Calculated properties

| compound | space group | method | result | measured |
|---|---|---|---|---|
| Li₈O₆Th | R3̄ | hybrid DFT (HSE06) | calculated E_gap 6.04 eV | - |
| rock-salt SrTe | Fm-3m | DFT (r2SCAN) | volume per atom 37.7 Å³ per atom | - |
| H₄LaPt | Immm | r2SCAN+rVV10 | theoretical density 8.25 g/cm3; energy above the lowest-energy combination of other phases -14 meV atom⁻¹; cohesive energy Ec 3.91 eV/atom; density of states at the Fermi level 0.29 per eV per atom | - |
| BaNiN | P42/mmc | DFT (r2SCAN) | volume per atom 18.6 Å³ per atom | BaNiN (Pnma): volume 19.89 Å³/atom (diffraction) |